{"formula": "Cu1 O2 Rh1", "sg": "R-3m", "case": "temperature: 300", "xc": "Boltzmann equation in PET-MAD, on a structure that the potential relaxed and DFT didn't", "coherence fraction κC/κL at 300 K (MLIP, BTE) [%]": 0.20, "4ph share of the total scattering rate of heat-carrying phonons at 300 K (phonon BTE with an ML potential) [%]": 23.3, "mean free path above which phonons carry half of the heat at 300 K (Boltzmann transport, machine-learned potential) [nm]": 60.3, "κL along a at 300 K (MLIP, BTE) [W/(m·K)]": 51.80, "BTE-calculated LTC along the b axis at 300 K using a machine-learning force field (MLFF) [W/(m·K)]": 51.80, "MLIP-based BTE lattice thermal conductivity along c at 300 K [W/(m·K)]": 54.04}
{"formula": "As9 Ir1 Ru3 Te3", "sg": "R3", "case": "temperature: 300, grain: 50", "xc": "Boltzmann equation in PET-MAD, on a structure that the potential relaxed and DFT didn't", "coherence fraction κC/κL at 300 K (MLIP, BTE) [%]": 1.05, "4ph share of the total scattering rate of heat-carrying phonons at 300 K (phonon BTE with an ML potential) [%]": 2.6, "mean free path above which phonons carry half of the heat at 300 K (Boltzmann transport, machine-learned potential) [nm]": 144.2, "κL along a at 300 K (MLIP, BTE) [W/(m·K)]": 10.31, "BTE-calculated LTC along the b axis at 300 K using a machine-learning force field (MLFF) [W/(m·K)]": 10.31, "MLIP-based BTE lattice thermal conductivity along c at 300 K [W/(m·K)]": 11.08}
{"formula": "ZnGa2GeN4", "sg": "Pmn21", "case": "temperature: 300", "xc": "Boltzmann equation in PET-MAD, on a structure that the potential relaxed and DFT didn't", "coherence fraction κC/κL at 300 K (MLIP, BTE) [%]": 0.26, "4ph share of the total scattering rate of heat-carrying phonons at 300 K (phonon BTE with an ML potential) [%]": 3.7, "mean free path above which phonons carry half of the heat at 300 K (Boltzmann transport, machine-learned potential) [nm]": 541.0, "κL along a at 300 K (MLIP, BTE) [W/(m·K)]": 87.34, "BTE-calculated LTC along the b axis at 300 K using a machine-learning force field (MLFF) [W/(m·K)]": 92.33, "MLIP-based BTE lattice thermal conductivity along c at 300 K [W/(m·K)]": 97.69}
{"formula": "Lu2 O6 W1", "sg": "C2/c", "case": "temperature: 300", "xc": "Boltzmann equation in PET-MAD, on a structure that the potential relaxed and DFT didn't", "coherence fraction κC/κL at 300 K (MLIP, BTE) [%]": 37.98, "4ph share of the total scattering rate of heat-carrying phonons at 300 K (phonon BTE with an ML potential) [%]": 6.1, "mean free path above which phonons carry half of the heat at 300 K (Boltzmann transport, machine-learned potential) [nm]": 3.8, "κL along a at 300 K (MLIP, BTE) [W/(m·K)]": 1.51, "BTE-calculated LTC along the b axis at 300 K using a machine-learning force field (MLFF) [W/(m·K)]": 1.31, "MLIP-based BTE lattice thermal conductivity along c at 300 K [W/(m·K)]": 1.83}
{"formula": "Cu1 Na1 O2", "sg": "C2/m", "case": "temperature: 300", "xc": "Boltzmann equation in PET-MAD, on a structure that the potential relaxed and DFT didn't", "coherence fraction κC/κL at 300 K (MLIP, BTE) [%]": 1.50, "4ph share of the total scattering rate of heat-carrying phonons at 300 K (phonon BTE with an ML potential) [%]": 13.9, "mean free path above which phonons carry half of the heat at 300 K (Boltzmann transport, machine-learned potential) [nm]": 25.4, "κL along a at 300 K (MLIP, BTE) [W/(m·K)]": 5.93, "BTE-calculated LTC along the b axis at 300 K using a machine-learning force field (MLFF) [W/(m·K)]": 35.33, "MLIP-based BTE lattice thermal conductivity along c at 300 K [W/(m·K)]": 7.72}
{"formula": "As1 K2 Li1 O4", "sg": "Pbca", "case": "temperature: 300", "xc": "Boltzmann equation in PET-MAD, on a structure that the potential relaxed and DFT didn't", "coherence fraction κC/κL at 300 K (MLIP, BTE) [%]": 52.00, "4ph share of the total scattering rate of heat-carrying phonons at 300 K (phonon BTE with an ML potential) [%]": 14.0, "mean free path above which phonons carry half of the heat at 300 K (Boltzmann transport, machine-learned potential) [nm]": 5.4, "κL along a at 300 K (MLIP, BTE) [W/(m·K)]": 0.97, "BTE-calculated LTC along the b axis at 300 K using a machine-learning force field (MLFF) [W/(m·K)]": 0.62, "MLIP-based BTE lattice thermal conductivity along c at 300 K [W/(m·K)]": 0.74}
{"formula": "Bi2Nb3Te5", "sg": "I-43m", "case": "temperature: 300", "xc": "Boltzmann equation in PET-MAD, on a structure that the potential relaxed and DFT didn't", "coherence fraction κC/κL at 300 K (MLIP, BTE) [%]": 2.74, "4ph share of the total scattering rate of heat-carrying phonons at 300 K (phonon BTE with an ML potential) [%]": 1.9, "mean free path above which phonons carry half of the heat at 300 K (Boltzmann transport, machine-learned potential) [nm]": 82.9, "κL along a at 300 K (MLIP, BTE) [W/(m·K)]": 5.81, "BTE-calculated LTC along the b axis at 300 K using a machine-learning force field (MLFF) [W/(m·K)]": 5.81, "MLIP-based BTE lattice thermal conductivity along c at 300 K [W/(m·K)]": 5.81}
{"formula": "Cu2 Rb1 Ta1 Te4", "sg": "Ama2", "case": "temperature: 300", "xc": "Boltzmann equation in PET-MAD, on a structure that the potential relaxed and DFT didn't", "coherence fraction κC/κL at 300 K (MLIP, BTE) [%]": 24.88, "4ph share of the total scattering rate of heat-carrying phonons at 300 K (phonon BTE with an ML potential) [%]": 19.1, "mean free path above which phonons carry half of the heat at 300 K (Boltzmann transport, machine-learned potential) [nm]": 4.1, "κL along a at 300 K (MLIP, BTE) [W/(m·K)]": 0.28, "BTE-calculated LTC along the b axis at 300 K using a machine-learning force field (MLFF) [W/(m·K)]": 0.19, "MLIP-based BTE lattice thermal conductivity along c at 300 K [W/(m·K)]": 0.44}
{"formula": "Ba1 Hg1 Li5 Sb4 Y1", "sg": "P3m1", "case": "temperature: 300", "xc": "Boltzmann equation in PET-MAD, on a structure that the potential relaxed and DFT didn't", "coherence fraction κC/κL at 300 K (MLIP, BTE) [%]": 18.18, "4ph share of the total scattering rate of heat-carrying phonons at 300 K (phonon BTE with an ML potential) [%]": 13.0, "mean free path above which phonons carry half of the heat at 300 K (Boltzmann transport, machine-learned potential) [nm]": 16.5, "κL along a at 300 K (MLIP, BTE) [W/(m·K)]": 1.00, "BTE-calculated LTC along the b axis at 300 K using a machine-learning force field (MLFF) [W/(m·K)]": 1.00, "MLIP-based BTE lattice thermal conductivity along c at 300 K [W/(m·K)]": 0.57}
{"formula": "K1 Pt2 S3", "sg": "R-3m", "case": "temperature: 300", "xc": "Boltzmann equation in PET-MAD, on a structure that the potential relaxed and DFT didn't", "coherence fraction κC/κL at 300 K (MLIP, BTE) [%]": 4.30, "4ph share of the total scattering rate of heat-carrying phonons at 300 K (phonon BTE with an ML potential) [%]": 7.7, "mean free path above which phonons carry half of the heat at 300 K (Boltzmann transport, machine-learned potential) [nm]": 33.5, "κL along a at 300 K (MLIP, BTE) [W/(m·K)]": 4.05, "BTE-calculated LTC along the b axis at 300 K using a machine-learning force field (MLFF) [W/(m·K)]": 4.05, "MLIP-based BTE lattice thermal conductivity along c at 300 K [W/(m·K)]": 0.65}
{"formula": "GaAl4P5", "sg": "Cm", "case": "temperature: 300, grain: 20", "xc": "Boltzmann equation in PET-MAD, on a structure that the potential relaxed and DFT didn't", "coherence fraction κC/κL at 300 K (MLIP, BTE) [%]": 0.47, "4ph share of the total scattering rate of heat-carrying phonons at 300 K (phonon BTE with an ML potential) [%]": 5.9, "mean free path above which phonons carry half of the heat at 300 K (Boltzmann transport, machine-learned potential) [nm]": 332.5, "κL along a at 300 K (MLIP, BTE) [W/(m·K)]": 37.95, "BTE-calculated LTC along the b axis at 300 K using a machine-learning force field (MLFF) [W/(m·K)]": 52.30, "MLIP-based BTE lattice thermal conductivity along c at 300 K [W/(m·K)]": 34.80}
{"formula": "Al1 Ga1 Os1", "sg": "I4mm", "case": "temperature: 300", "xc": "Boltzmann equation in PET-MAD, on a structure that the potential relaxed and DFT didn't", "coherence fraction κC/κL at 300 K (MLIP, BTE) [%]": 0.00, "4ph share of the total scattering rate of heat-carrying phonons at 300 K (phonon BTE with an ML potential) [%]": 6.0, "mean free path above which phonons carry half of the heat at 300 K (Boltzmann transport, machine-learned potential) [nm]": 45.9, "κL along a at 300 K (MLIP, BTE) [W/(m·K)]": 18.08, "BTE-calculated LTC along the b axis at 300 K using a machine-learning force field (MLFF) [W/(m·K)]": 18.08, "MLIP-based BTE lattice thermal conductivity along c at 300 K [W/(m·K)]": 16.85}
{"formula": "Ga1 Na1 P2 Si7", "sg": "P2_1/m", "case": "temperature: 300", "xc": "Boltzmann equation in PET-MAD, on a structure that the potential relaxed and DFT didn't", "coherence fraction κC/κL at 300 K (MLIP, BTE) [%]": 3.51, "4ph share of the total scattering rate of heat-carrying phonons at 300 K (phonon BTE with an ML potential) [%]": 13.2, "mean free path above which phonons carry half of the heat at 300 K (Boltzmann transport, machine-learned potential) [nm]": 27.9, "κL along a at 300 K (MLIP, BTE) [W/(m·K)]": 9.31, "BTE-calculated LTC along the b axis at 300 K using a machine-learning force field (MLFF) [W/(m·K)]": 12.56, "MLIP-based BTE lattice thermal conductivity along c at 300 K [W/(m·K)]": 2.39}
{"formula": "As2 Ga1 La1 O1 Zn1", "sg": "P-3m1", "case": "temperature: 300", "xc": "Boltzmann equation in PET-MAD, on a structure that the potential relaxed and DFT didn't", "coherence fraction κC/κL at 300 K (MLIP, BTE) [%]": 2.70, "4ph share of the total scattering rate of heat-carrying phonons at 300 K (phonon BTE with an ML potential) [%]": 12.4, "mean free path above which phonons carry half of the heat at 300 K (Boltzmann transport, machine-learned potential) [nm]": 22.5, "κL along a at 300 K (MLIP, BTE) [W/(m·K)]": 7.03, "BTE-calculated LTC along the b axis at 300 K using a machine-learning force field (MLFF) [W/(m·K)]": 7.03, "MLIP-based BTE lattice thermal conductivity along c at 300 K [W/(m·K)]": 0.83}
{"formula": "Cd1 Cs6 Pb6 Tl6", "sg": "R-3", "case": "temperature: 300", "xc": "Boltzmann equation in PET-MAD, on a structure that the potential relaxed and DFT didn't", "coherence fraction κC/κL at 300 K (MLIP, BTE) [%]": 34.60, "4ph share of the total scattering rate of heat-carrying phonons at 300 K (phonon BTE with an ML potential) [%]": 13.2, "mean free path above which phonons carry half of the heat at 300 K (Boltzmann transport, machine-learned potential) [nm]": 22.0, "κL along a at 300 K (MLIP, BTE) [W/(m·K)]": 0.19, "BTE-calculated LTC along the b axis at 300 K using a machine-learning force field (MLFF) [W/(m·K)]": 0.19, "MLIP-based BTE lattice thermal conductivity along c at 300 K [W/(m·K)]": 0.20}
{"formula": "β-K2SO4-type Ba2SiO4", "case": "temperature: 300", "xc": "Boltzmann equation in PET-MAD, on a structure that the potential relaxed and DFT didn't", "coherence fraction κC/κL at 300 K (MLIP, BTE) [%]": 38.62, "4ph share of the total scattering rate of heat-carrying phonons at 300 K (phonon BTE with an ML potential) [%]": 21.3, "mean free path above which phonons carry half of the heat at 300 K (Boltzmann transport, machine-learned potential) [nm]": 1.6, "κL along a at 300 K (MLIP, BTE) [W/(m·K)]": 1.09, "BTE-calculated LTC along the b axis at 300 K using a machine-learning force field (MLFF) [W/(m·K)]": 0.98, "MLIP-based BTE lattice thermal conductivity along c at 300 K [W/(m·K)]": 0.63}
{"formula": "Cu1 O2 Pt1", "sg": "Pmmm", "case": "temperature: 300, grain: 50", "xc": "Boltzmann equation in PET-MAD, on a structure that the potential relaxed and DFT didn't", "coherence fraction κC/κL at 300 K (MLIP, BTE) [%]": 0.24, "4ph share of the total scattering rate of heat-carrying phonons at 300 K (phonon BTE with an ML potential) [%]": 8.5, "mean free path above which phonons carry half of the heat at 300 K (Boltzmann transport, machine-learned potential) [nm]": 82.5, "κL along a at 300 K (MLIP, BTE) [W/(m·K)]": 67.85, "BTE-calculated LTC along the b axis at 300 K using a machine-learning force field (MLFF) [W/(m·K)]": 30.48, "MLIP-based BTE lattice thermal conductivity along c at 300 K [W/(m·K)]": 23.31}
{"formula": "ZrCuSiAs-type LaZnAsO", "case": "temperature: 300", "xc": "Boltzmann equation in PET-MAD, on a structure that the potential relaxed and DFT didn't", "coherence fraction κC/κL at 300 K (MLIP, BTE) [%]": 2.48, "4ph share of the total scattering rate of heat-carrying phonons at 300 K (phonon BTE with an ML potential) [%]": 7.0, "mean free path above which phonons carry half of the heat at 300 K (Boltzmann transport, machine-learned potential) [nm]": 20.8, "κL along a at 300 K (MLIP, BTE) [W/(m·K)]": 7.46, "BTE-calculated LTC along the b axis at 300 K using a machine-learning force field (MLFF) [W/(m·K)]": 7.46, "MLIP-based BTE lattice thermal conductivity along c at 300 K [W/(m·K)]": 2.44}
{"formula": "Cs1 Cu1 O2", "sg": "Cmcm", "case": "temperature: 300", "xc": "Boltzmann equation in PET-MAD, on a structure that the potential relaxed and DFT didn't", "coherence fraction κC/κL at 300 K (MLIP, BTE) [%]": 5.00, "4ph share of the total scattering rate of heat-carrying phonons at 300 K (phonon BTE with an ML potential) [%]": 20.0, "mean free path above which phonons carry half of the heat at 300 K (Boltzmann transport, machine-learned potential) [nm]": 7.1, "κL along a at 300 K (MLIP, BTE) [W/(m·K)]": 0.57, "BTE-calculated LTC along the b axis at 300 K using a machine-learning force field (MLFF) [W/(m·K)]": 0.68, "MLIP-based BTE lattice thermal conductivity along c at 300 K [W/(m·K)]": 8.96}
{"formula": "Ge1 O2", "sg": "C2/m", "case": "temperature: 300", "measured": "Ge1 O2 (P42/mnm): thermal conductivity 52.9 W/(m K) (film, 1100 nm, along c, 300 K, time-domain thermoreflectance)", "xc": "Boltzmann equation in PET-MAD, on a structure that the potential relaxed and DFT didn't", "coherence fraction κC/κL at 300 K (MLIP, BTE) [%]": 2.31, "4ph share of the total scattering rate of heat-carrying phonons at 300 K (phonon BTE with an ML potential) [%]": 2.7, "mean free path above which phonons carry half of the heat at 300 K (Boltzmann transport, machine-learned potential) [nm]": 63.8, "κL along a at 300 K (MLIP, BTE) [W/(m·K)]": 17.46, "BTE-calculated LTC along the b axis at 300 K using a machine-learning force field (MLFF) [W/(m·K)]": 41.18, "MLIP-based BTE lattice thermal conductivity along c at 300 K [W/(m·K)]": 24.31}
{"formula": "Ba11AlSb3As6", "sg": "Iba2", "case": "temperature: 300", "xc": "Boltzmann equation in PET-MAD, on a structure that the potential relaxed and DFT didn't", "coherence fraction κC/κL at 300 K (MLIP, BTE) [%]": 68.77, "4ph share of the total scattering rate of heat-carrying phonons at 300 K (phonon BTE with an ML potential) [%]": 12.8, "mean free path above which phonons carry half of the heat at 300 K (Boltzmann transport, machine-learned potential) [nm]": 4.9, "κL along a at 300 K (MLIP, BTE) [W/(m·K)]": 0.32, "BTE-calculated LTC along the b axis at 300 K using a machine-learning force field (MLFF) [W/(m·K)]": 0.27, "MLIP-based BTE lattice thermal conductivity along c at 300 K [W/(m·K)]": 0.30}
{"formula": "Cu2 Hg1 O2", "sg": "C2/m", "case": "temperature: 300", "xc": "Boltzmann equation in PET-MAD, on a structure that the potential relaxed and DFT didn't", "coherence fraction κC/κL at 300 K (MLIP, BTE) [%]": 7.01, "4ph share of the total scattering rate of heat-carrying phonons at 300 K (phonon BTE with an ML potential) [%]": 20.1, "mean free path above which phonons carry half of the heat at 300 K (Boltzmann transport, machine-learned potential) [nm]": 5.0, "κL along a at 300 K (MLIP, BTE) [W/(m·K)]": 3.83, "BTE-calculated LTC along the b axis at 300 K using a machine-learning force field (MLFF) [W/(m·K)]": 2.34, "MLIP-based BTE lattice thermal conductivity along c at 300 K [W/(m·K)]": 3.07}
{"formula": "Be4 P2 Se3 Si1", "sg": "I-4m2", "case": "temperature: 300", "xc": "Boltzmann equation in PET-MAD, on a structure that the potential relaxed and DFT didn't", "coherence fraction κC/κL at 300 K (MLIP, BTE) [%]": 0.25, "4ph share of the total scattering rate of heat-carrying phonons at 300 K (phonon BTE with an ML potential) [%]": 5.7, "mean free path above which phonons carry half of the heat at 300 K (Boltzmann transport, machine-learned potential) [nm]": 156.4, "κL along a at 300 K (MLIP, BTE) [W/(m·K)]": 72.06, "BTE-calculated LTC along the b axis at 300 K using a machine-learning force field (MLFF) [W/(m·K)]": 72.06, "MLIP-based BTE lattice thermal conductivity along c at 300 K [W/(m·K)]": 34.94}
{"formula": "Bi2 Ca1 Ni1 Pt1 Ti1", "sg": "I2_12_12_1", "case": "temperature: 300", "xc": "Boltzmann equation in PET-MAD, on a structure that the potential relaxed and DFT didn't", "coherence fraction κC/κL at 300 K (MLIP, BTE) [%]": 3.00, "4ph share of the total scattering rate of heat-carrying phonons at 300 K (phonon BTE with an ML potential) [%]": 7.0, "mean free path above which phonons carry half of the heat at 300 K (Boltzmann transport, machine-learned potential) [nm]": 40.5, "κL along a at 300 K (MLIP, BTE) [W/(m·K)]": 2.35, "BTE-calculated LTC along the b axis at 300 K using a machine-learning force field (MLFF) [W/(m·K)]": 2.30, "MLIP-based BTE lattice thermal conductivity along c at 300 K [W/(m·K)]": 2.06}
{"formula": "S1 Zn1", "sg": "F-43m", "case": "temperature: 300", "measured": "thermal conductivity 27 W/(m K) (300 K), thermal conductivity 26.5 W/(m K) (zincblende, 273 K)", "xc": "Boltzmann equation in PET-MAD, on a structure that the potential relaxed and DFT didn't", "coherence fraction κC/κL at 300 K (MLIP, BTE) [%]": 1.00, "4ph share of the total scattering rate of heat-carrying phonons at 300 K (phonon BTE with an ML potential) [%]": 23.0, "mean free path above which phonons carry half of the heat at 300 K (Boltzmann transport, machine-learned potential) [nm]": 411.7, "κL along a at 300 K (MLIP, BTE) [W/(m·K)]": 44.33, "BTE-calculated LTC along the b axis at 300 K using a machine-learning force field (MLFF) [W/(m·K)]": 44.33, "MLIP-based BTE lattice thermal conductivity along c at 300 K [W/(m·K)]": 44.33}
{"formula": "Ni1 O2 Zn1", "sg": "P3m1", "case": "temperature: 300", "xc": "Boltzmann equation in PET-OMat, on a structure that the potential relaxed and DFT didn't", "coherence fraction κC/κL at 300 K (MLIP, BTE) [%]": 3.00, "4ph share of the total scattering rate of heat-carrying phonons at 300 K (phonon BTE with an ML potential) [%]": 15.0, "mean free path above which phonons carry half of the heat at 300 K (Boltzmann transport, machine-learned potential) [nm]": 12.7, "κL along a at 300 K (MLIP, BTE) [W/(m·K)]": 7.86, "BTE-calculated LTC along the b axis at 300 K using a machine-learning force field (MLFF) [W/(m·K)]": 7.86, "MLIP-based BTE lattice thermal conductivity along c at 300 K [W/(m·K)]": 6.66}
{"formula": "Co1 Mg3 O4", "sg": "R-3m", "case": "temperature: 300", "xc": "Boltzmann equation in PET-OMat, on a structure that the potential relaxed and DFT didn't", "coherence fraction κC/κL at 300 K (MLIP, BTE) [%]": 4.00, "4ph share of the total scattering rate of heat-carrying phonons at 300 K (phonon BTE with an ML potential) [%]": 9.0, "mean free path above which phonons carry half of the heat at 300 K (Boltzmann transport, machine-learned potential) [nm]": 14.1, "κL along a at 300 K (MLIP, BTE) [W/(m·K)]": 19.24, "BTE-calculated LTC along the b axis at 300 K using a machine-learning force field (MLFF) [W/(m·K)]": 19.24, "MLIP-based BTE lattice thermal conductivity along c at 300 K [W/(m·K)]": 10.20}
{"formula": "K2Hg3NiO6", "sg": "R-3", "case": "temperature: 300", "xc": "Boltzmann equation in PET-MAD, on a structure that the potential relaxed and DFT didn't", "coherence fraction κC/κL at 300 K (MLIP, BTE) [%]": 8.94, "4ph share of the total scattering rate of heat-carrying phonons at 300 K (phonon BTE with an ML potential) [%]": 12.8, "mean free path above which phonons carry half of the heat at 300 K (Boltzmann transport, machine-learned potential) [nm]": 19.1, "κL along a at 300 K (MLIP, BTE) [W/(m·K)]": 1.38, "BTE-calculated LTC along the b axis at 300 K using a machine-learning force field (MLFF) [W/(m·K)]": 1.38, "MLIP-based BTE lattice thermal conductivity along c at 300 K [W/(m·K)]": 3.37}
{"formula": "Br2 Zn1", "sg": "I-42d", "case": "temperature: 300", "xc": "Boltzmann equation in PET-MAD, on a structure that the potential relaxed and DFT didn't", "coherence fraction κC/κL at 300 K (MLIP, BTE) [%]": 9.35, "4ph share of the total scattering rate of heat-carrying phonons at 300 K (phonon BTE with an ML potential) [%]": 28.0, "mean free path above which phonons carry half of the heat at 300 K (Boltzmann transport, machine-learned potential) [nm]": 8.5, "κL along a at 300 K (MLIP, BTE) [W/(m·K)]": 0.83, "BTE-calculated LTC along the b axis at 300 K using a machine-learning force field (MLFF) [W/(m·K)]": 0.83, "MLIP-based BTE lattice thermal conductivity along c at 300 K [W/(m·K)]": 1.20}
{"formula": "Al2 B2 Ge1 O12 Sn1 Sr2", "sg": "P-3", "case": "temperature: 300", "xc": "Boltzmann equation in PET-MAD, on a structure that the potential relaxed and DFT didn't", "coherence fraction κC/κL at 300 K (MLIP, BTE) [%]": 9.36, "4ph share of the total scattering rate of heat-carrying phonons at 300 K (phonon BTE with an ML potential) [%]": 7.7, "mean free path above which phonons carry half of the heat at 300 K (Boltzmann transport, machine-learned potential) [nm]": 12.2, "κL along a at 300 K (MLIP, BTE) [W/(m·K)]": 5.47, "BTE-calculated LTC along the b axis at 300 K using a machine-learning force field (MLFF) [W/(m·K)]": 5.47, "MLIP-based BTE lattice thermal conductivity along c at 300 K [W/(m·K)]": 2.50}
{"formula": "ZnO", "sg": "P63mc", "case": "temperature: 300", "measured": "ZnO (wurtzite, P63mc): thermal conductivity 60 W/(m K) (in the basal plane), thermal conductivity 69 W/(m K) (along c)", "xc": "Boltzmann equation in PET-MAD, on a structure that the potential relaxed and DFT didn't", "coherence fraction κC/κL at 300 K (MLIP, BTE) [%]": 0.24, "4ph share of the total scattering rate of heat-carrying phonons at 300 K (phonon BTE with an ML potential) [%]": 14.3, "mean free path above which phonons carry half of the heat at 300 K (Boltzmann transport, machine-learned potential) [nm]": 135.3, "κL along a at 300 K (MLIP, BTE) [W/(m·K)]": 50.01, "BTE-calculated LTC along the b axis at 300 K using a machine-learning force field (MLFF) [W/(m·K)]": 50.01, "MLIP-based BTE lattice thermal conductivity along c at 300 K [W/(m·K)]": 63.33}
{"formula": "Hf1 S2", "sg": "P-3m1", "case": "temperature: 300", "xc": "Boltzmann equation in PET-OMAD, on a structure that the potential relaxed and DFT didn't", "coherence fraction κC/κL at 300 K (MLIP, BTE) [%]": 0.63, "4ph share of the total scattering rate of heat-carrying phonons at 300 K (phonon BTE with an ML potential) [%]": 8.8, "mean free path above which phonons carry half of the heat at 300 K (Boltzmann transport, machine-learned potential) [nm]": 71.2, "κL along a at 300 K (MLIP, BTE) [W/(m·K)]": 15.35, "BTE-calculated LTC along the b axis at 300 K using a machine-learning force field (MLFF) [W/(m·K)]": 15.35, "MLIP-based BTE lattice thermal conductivity along c at 300 K [W/(m·K)]": 1.18}